InCuP2Se6 (space group R-3) was studied in r2SCAN+rVV10, where its magnetic moment per atom equals 0.00 μB/atom.
the sodium barium germanide Na3BaGe3 (space group P6_3/m) was studied in r2SCAN, where its magnetic moment per atom equals 0.00 μB/atom.
Zr3GeO8 (space group P-43m) was studied in r2SCAN, where its magnetic moment per atom equals 0.00 μB/atom.
the yttrium niobium oxide YNb3O9 (space group Pmc2_1) was studied in r2SCAN, where its magnetic moment per atom equals 0.00 μB/atom.
Pd5B2 (space group C2/c) was studied in r2SCAN, where its magnetic moment per atom equals 0.00 μB/atom.
the La-Y-Pt-Ag compound LaY3Pt3Ag (space group Pmm2) was studied in r2SCAN, where its magnetic moment per atom equals 0.00 μB/atom.
the strontium nickel oxide SrNi4O8 (space group R-3m) was studied in r2SCAN, where its magnetic moment per atom equals 0.00 μB/atom.
Within r2SCAN+D4, ordered BiTe0.5Se2.5 (space group P2_1/m) is found to have a magnetic moment per atom of 0.00 μB/atom.
the samarium cobalt silicide SmCo9Si4 (space group I4/mcm) was studied in r2SCAN (remark: 4f moments left out), where its magnetic moment per atom equals 0.72 μB/atom. Measurements on it find a saturation moment per atom of 0.1085 μB (2 K, magnetisation at 6 T).
Within HSE06, ordered In0.5Ga0.5As0.5P0.5 (space group R3m) is found to have a magnetic moment per atom of 0.00 μB/atom.
Within r2SCAN+U, the calcium vanadium oxide Ca3V10O25 (space group P1) (remark: the magnetic order is undecided) is found to have a magnetic moment per atom of 0.16 μB/atom.
Within r2SCAN, the platinum nickel germanide Pt2NiGe (space group P4/mmm) is found to have a magnetic moment per atom of 0.00 μB/atom.
La4As3Se (space group Cmmm) was studied in r2SCAN, where its magnetic moment per atom equals 0.00 μB/atom.
the lanthanum nickel phosphide LaNiP (space group P6_3/mmc) was studied in r2SCAN, where its magnetic moment per atom equals 0.00 μB/atom.
the Hf-Co-Al compound Hf2CoAl3 (space group P6_3/mmc) was studied in r2SCAN, where its magnetic moment per atom equals 0.28 μB/atom.
Within r2SCAN, MgCaGe2O6 (space group C2/c) is found to have a magnetic moment per atom of 0.00 μB/atom.
Within r2SCAN, the Ti-Ru compound Ti5Ru (space group C2/m) is found to have a magnetic moment per atom of 0.00 μB/atom.
ordered Ni3Ge0.5Si0.5 (space group P4/mmm) was studied in r2SCAN, where its magnetic moment per atom equals 0.00 μB/atom.
Rb2BaNb2O7 (space group Fmm2) was studied in r2SCAN, where its magnetic moment per atom equals 0.00 μB/atom.
Within r2SCAN, the Ac-Pt-Cu compound Ac3Pt7Cu2 (space group R-3m) is found to have a magnetic moment per atom of 0.00 μB/atom.
Within HSE06, GeCl (space group R-3m) is found to have a magnetic moment per atom of 0.00 μB/atom.
Within r2SCAN+rVV10, Aurivillius-phase Nb2Bi2CaO9 is found to have a magnetic moment per atom of 0.00 μB/atom.
LuOBr (space group P4/nmm) was studied in rev-vdW-DF2, where its magnetic moment per atom equals 0.00 μB/atom.
Within r2SCAN+D4, the Ho-Ir compound Ho4Ir3 (space group R-3m) (remark: 4f moments left out) is found to have a magnetic moment per atom of 0.00 μB/atom.
Within r2SCAN, the Rh-V-Sn compound Rh2VSn (space group I4/mmm) is found to have a magnetic moment per atom of 0.00 μB/atom.
the Co-Ni compound Co13Ni16 (space group I-43m) was studied in r2SCAN, where its magnetic moment per atom equals 1.22 μB/atom.
Within r2SCAN, the Mg-Zr-Rh compound MgZrRh (space group P4/nmm) is found to have a magnetic moment per atom of 0.00 μB/atom.
Within r2SCAN+rVV10, Hg2TeO4 (space group P2_1/c) is found to have a magnetic moment per atom of 0.00 μB/atom.
the strontium silver selenide SrAg2Se2 (space group P-3m1) was studied in r2SCAN, where its magnetic moment per atom equals 0.00 μB/atom.
Within r2SCAN, AgLa3GeS7 (space group P6_3) is found to have a magnetic moment per atom of 0.00 μB/atom.
Within r2SCAN+rVV10, Ga2GeO5 (space group P-1) is found to have a magnetic moment per atom of 0.00 μB/atom.
Within HSE06, the lithium indium sulfide LiIn5S8 (space group F-43m) is found to have a magnetic moment per atom of 0.00 μB/atom.